DFT results

Q: What does CHGNet 0.3.0 (machine-learned potential) give for B2 NiAl [No. 221]?
A: The aggregate compressional wave velocity V_P is 5.657 km s⁻¹, the polycrystalline transverse sound velocity is 1.952 km s⁻¹ and the θ_D^el is 288.4 K.

Task: estimate the PET-OMat-S+D3(BJ) (machine-learned potential) result for CaTe₂ [No. 205].
Answer: aggregate compressional wave velocity V_P 3.162 km s⁻¹, polycrystalline transverse sound velocity 1.460 km s⁻¹ and θ_D^el 150.1 K

Q: What does WC give for SnGe [No. 194]?
A: The aggregate compressional wave velocity V_P is 3.433 km s⁻¹, the polycrystalline transverse sound velocity is 1.529 km s⁻¹ and the θ_D^el is 176.9 K.

Task: estimate the MACE-MPA-0 (machine-learned potential) result for TiPbBa₂O₆ [No. 225].
Answer: aggregate compressional wave velocity V_P 5.662 km s⁻¹, polycrystalline transverse sound velocity 3.197 km s⁻¹ and θ_D^el 432.9 K

Task: estimate the PBE result for SiGe [No. 194].
Answer: aggregate compressional wave velocity V_P 4.849 km s⁻¹, polycrystalline transverse sound velocity 2.419 km s⁻¹ and θ_D^el 306.4 K

Task: estimate the MACE-MPA-0 (machine-learned potential) result for Ni₆FeMn [No. 225].
Answer: aggregate compressional wave velocity V_P 6.403 km s⁻¹, polycrystalline transverse sound velocity 3.496 km s⁻¹ and θ_D^el 517.7 K

Task: estimate the MACE-MPA-0 (machine-learned potential) result for cubic perovskite GeTiO₃.
Answer: aggregate compressional wave velocity V_P 7.060 km s⁻¹, polycrystalline transverse sound velocity 3.550 km s⁻¹ and θ_D^el 521.1 K

Q: What does MACE-MPA-0 (machine-learned potential) give for NiVSi [No. 216]?
A: The aggregate compressional wave velocity V_P is 6.693 km s⁻¹, the polycrystalline transverse sound velocity is 3.314 km s⁻¹ and the θ_D^el is 462.6 K.

Task: estimate the PBE result for CuNi [No. 123] (fixed AuCu cell).
Answer: aggregate compressional wave velocity V_P 2.681 km s⁻¹, polycrystalline transverse sound velocity 1.629 km s⁻¹ and θ_D^el 217.3 K

In the lab, FeNi3 (phase not stated) shows a Debye temperature of 400 K (calorimetric, approximate value, specific heat).
Task: estimate the MACE-MPA-0 (machine-learned potential) result for awaruite (FeNi₃).
Answer: aggregate compressional wave velocity V_P 6.367 km s⁻¹, polycrystalline transverse sound velocity 3.459 km s⁻¹ and θ_D^el 514.1 K

Q: What does SevenNet-0+D3(BJ) (machine-learned potential) give for SnSiO₄ [No. 216]?
A: The aggregate compressional wave velocity V_P is 7.245 km s⁻¹, the polycrystalline transverse sound velocity is 3.011 km s⁻¹ and the θ_D^el is 358.2 K.

In the lab, CoSi (P213) shows a Debye temperature of 625 K (B20, from elastic constants).
Task: estimate the LDA result for B20 CoSi [No. 198].
Answer: aggregate compressional wave velocity V_P 7.929 km s⁻¹, polycrystalline transverse sound velocity 4.418 km s⁻¹ and θ_D^el 672.1 K

Task: estimate the PBEsol result for CuPt-type AgPt.
Answer: aggregate compressional wave velocity V_P 4.223 km s⁻¹, polycrystalline transverse sound velocity 2.023 km s⁻¹ and θ_D^el 271.2 K

Task: estimate the PBEsol result for SnSi5Ge6 [C2].
Answer: aggregate compressional wave velocity V_P 5.780 km s⁻¹, polycrystalline transverse sound velocity 3.460 km s⁻¹ and θ_D^el 405.0 K

Task: estimate the SevenNet-0 (machine-learned potential) result for PbSrO₃ [No. 221].
Answer: aggregate compressional wave velocity V_P 5.017 km s⁻¹, polycrystalline transverse sound velocity 2.866 km s⁻¹ and θ_D^el 378.0 K

Task: estimate the SevenNet-0 (machine-learned potential) result for LaLiCs₂F₆ [No. 225].
Answer: aggregate compressional wave velocity V_P 3.131 km s⁻¹, polycrystalline transverse sound velocity 1.413 km s⁻¹ and θ_D^el 177.9 K

Task: estimate the PET-OMat-S (machine-learned potential) result for cubic RbGeBr3 [Pm-3m].
Answer: aggregate compressional wave velocity V_P 3.149 km s⁻¹, polycrystalline transverse sound velocity 1.689 km s⁻¹ and θ_D^el 172.2 K

Q: What does SevenNet-0 (machine-learned potential) give for AlPb2TaO6 [Fm-3m]?
A: The aggregate compressional wave velocity V_P is 5.432 km s⁻¹, the polycrystalline transverse sound velocity is 2.909 km s⁻¹ and the θ_D^el is 417.7 K.

Measurements on unstrained LaSe (NaCl type, Fm-3m) find a Debye temperature of 231 K (calorimetric, from specific heat at helium temperatures).
Task: estimate the PET-MAD-S 1.6 (machine-learned potential) result for LaSe [No. 225] (fixed LaTe cell).
Answer: aggregate compressional wave velocity V_P 2.987 km s⁻¹, polycrystalline transverse sound velocity 1.405 km s⁻¹ and θ_D^el 145.9 K

In the lab, Ni (Fm-3m) shows a longitudinal speed of sound of 5814 m/s (polycrystal, hard), a transverse speed of sound of 2.96 km/s (293 K, isotropic solid) and a Debye temperature of 456 K (calorimetric, specific-heat curve fitting).
Task: estimate the SevenNet-l3i5 (machine-learned potential) result for fcc Ni.
Answer: aggregate compressional wave velocity V_P 6.065 km s⁻¹, polycrystalline transverse sound velocity 3.090 km s⁻¹ and θ_D^el 465.9 K

As measured, SnSe (Pnma) has a longitudinal speed of sound of 2730 m/s (ultrasonic pulse echo) and a transverse speed of sound of 1250 m/s (ultrasonic pulse echo). As measured, SnSe (orthorhombic distorted rock salt, Pnma) has a Debye temperature of 188 K (300 K).
Q: What does r2SCAN give for NaCl-type SnSe?
A: The aggregate compressional wave velocity V_P is 3.981 km s⁻¹, the polycrystalline transverse sound velocity is 2.298 km s⁻¹ and the θ_D^el is 252.3 K.

Task: estimate the PBE result for TaNiO₄ [No. 65].
Answer: aggregate compressional wave velocity V_P 5.583 km s⁻¹, polycrystalline transverse sound velocity 3.135 km s⁻¹ and θ_D^el 467.3 K

Q: What does r2SCAN give for Al₅InAs₆ [No. 25]?
A: The aggregate compressional wave velocity V_P is 5.610 km s⁻¹, the polycrystalline transverse sound velocity is 3.203 km s⁻¹ and the θ_D^el is 368.9 K.

Task: estimate the PBEsol result for AlFeO₃ [No. 155].
Answer: aggregate compressional wave velocity V_P 8.588 km s⁻¹, polycrystalline transverse sound velocity 4.681 km s⁻¹ and θ_D^el 742.6 K

When Cu (Fm-3m) is measured, the longitudinal speed of sound is 4.759 km/s (fcc, bulk waves), the transverse speed of sound is 2.325 km/s (polycrystal, 295 K) and the Debye temperature is 345 K (0 K, from elastic constants).
Q: What does MEAM (force field) give for fcc Cu?
A: The aggregate compressional wave velocity V_P is 4.855 km s⁻¹, the polycrystalline transverse sound velocity is 2.399 km s⁻¹ and the θ_D^el is 352.2 K.

Q: What does MACE-MPA-0 (machine-learned potential) give for B2 FeCo?
A: The aggregate compressional wave velocity V_P is 6.649 km s⁻¹, the polycrystalline transverse sound velocity is 3.698 km s⁻¹ and the θ_D^el is 540.7 K.

Task: estimate the PET-OMat-S (machine-learned potential) result for Fe₂Hf [No. 227].
Answer: aggregate compressional wave velocity V_P 4.192 km s⁻¹, polycrystalline transverse sound velocity 2.397 km s⁻¹ and θ_D^el 329.3 K

Q: What does PBE give for B2 AlIr [No. 221]?
A: The aggregate compressional wave velocity V_P is 5.245 km s⁻¹, the polycrystalline transverse sound velocity is 2.675 km s⁻¹ and the θ_D^el is 372.2 K.

Task: estimate the SevenNet-l3i5 (machine-learned potential) result for Ge₃Sb₄ [No. 220].
Answer: aggregate compressional wave velocity V_P 1.621 km s⁻¹, polycrystalline transverse sound velocity 0.905 km s⁻¹ and θ_D^el 98.01 K

Q: What does EAM (force field) give for L12 FeCu3 [Pm-3m] (remark: not the ground state)?
A: The aggregate compressional wave velocity V_P is 4.631 km s⁻¹, the polycrystalline transverse sound velocity is 2.172 km s⁻¹ and the θ_D^el is 318.6 K.

In experiments on unstrained FeSi (ε, P213), the Debye temperature is 494 K (powder, 300 to 850 K, from temperature dependence of Mössbauer absorption area, Mössbauer f-factor).
Q: What does MACE-MPA-0 (machine-learned potential) give for FeSi [No. 198] (fixed RuSi cell)?
A: The aggregate compressional wave velocity V_P is 4.949 km s⁻¹, the polycrystalline transverse sound velocity is 3.585 km s⁻¹ and the θ_D^el is 488.3 K.

Q: What does r2SCAN give for AlCo₂Ti [No. 123]?
A: The aggregate compressional wave velocity V_P is 7.078 km s⁻¹, the polycrystalline transverse sound velocity is 4.148 km s⁻¹ and the θ_D^el is 593.4 K.